* IrLiTlCl6 (P312, no. 149): HSE06 hybrid DFT (remark: doubtful: it includes the strain energy of another functional's geometry) formation energy from the elements -0.93 eV per atom
* Hf3Pt2NiAl3 (P-62m), +0.8% uniaxial strain along [0001]: MS2 density of states N(E) averaged over approximately E_F ± 0.2 eV 0.327 states/eV per atom
* MgHg3Te4 (P-4m2): GGA-PBEsol Voigt–Reuss–Hill shear modulus 12.93 GPa, VRH-averaged elastic modulus E 35.03 GPa, elastic constant C11 62.21 GPa, elastic constant C12 24.28 GPa, elastic constant C13 34.78 GPa, elastic constant C33 49.08 GPa
* ZnAuSr2 (P2_1/m, no. 11), +1.5% biaxial strain in the (001) plane: PET-MAD-S 1.6 (machine-learned potential) total energy per atom referenced to zero strain 2.105 meV atom⁻¹, avg. in-plane stress (+ = tension) 0.733 GPa
* CoIr6Al (P4/mmm), on the lattice of CoCu6Al: r2SCAN meta-GGA density of states N(E) averaged over approximately E_F ± 0.4 eV 0.588 states/eV per atom
* IrVSi (P-62m, no. 189): WC (remark: doubtful: it includes the strain energy of another functional's geometry) formation energy from the elements -0.61 eV per atom
* W2ZrC2 (Immm, no. 71): GGA-PBEsol Debye temperature from elastic constants 444.4 K
* NiAs-type TiTe, at 3 GPa: HSE06 hybrid DFT mean atomic volume 20.0 Å³ per atom [lab value: TiTe (P63/mmc) at ambient pressure: volume 20.34 Å³/atom (diffraction)]
* CsNa2AsSe4 (I-42m): DD-PBE0 theoretical electronic band gap 2.69 eV
* C6H18Cr2N12 (R-3, no. 148), +1.6% uniaxial strain along [1-100]: rVV10 (remark: doubtful) conduction-band effective mass 4.96 m₀
* CO2 (P42/mnm): GGA-PBEsol energy relative to the Cc phase 955.8 meV atom⁻¹
* RuCuZn2 (Fm-3m): DFT-LDA (remark: doubtful: it includes the strain energy of another functional's geometry) energy relative to the P4/mmm phase 73.97 meV atom⁻¹
* AlIn2NAs2 (P-3m1, no. 164): GGA-PBEsol bulk modulus K 95 GPa
* Co6N (P-31m, no. 162): MACE-MPA-0 (machine-learned potential) lowest optical phonon frequency at Γ (imaginary shown as negative) 134.5 cm⁻¹
* NpS (Pm-3m, no. 221): GGA-PBEsol (remark: without LO-TO splitting) highest-frequency Γ mode without LO–TO splitting 202 cm⁻¹
* Al2In6O (Fm-3m, no. 225), on the lattice of Y6Al2O: GGA-PBEsol density of states N(E) averaged over approximately E_F ± 0.2 eV 0.486 states/eV per atom